When CsAs4F13 (I-4) is measured, the volume is 17.10 Å³/atom (200 K, diffraction). We ran DFT (PBEsol) on CsAs4F13 (I-4, #82) (remark: doubtful) and found that its cell volume per atom is 17.0 A^3/atom.
We ran DFT (PBE) on SnCu6Ge (Pmm2, #25) and found that its cell volume per atom is 13.8 A^3/atom.
We ran DFT (PBEsol) on La5Pb3Cl (P63/mcm) and found that its cell volume per atom is 30.3 A^3/atom.
When Ti3SeS2 (P-6m2, #187) (+0.5% uniaxial strain along [0001]) is calculated with PET-OMat-S (machine-learned potential), the cell volume per atom is 15.7 A^3/atom.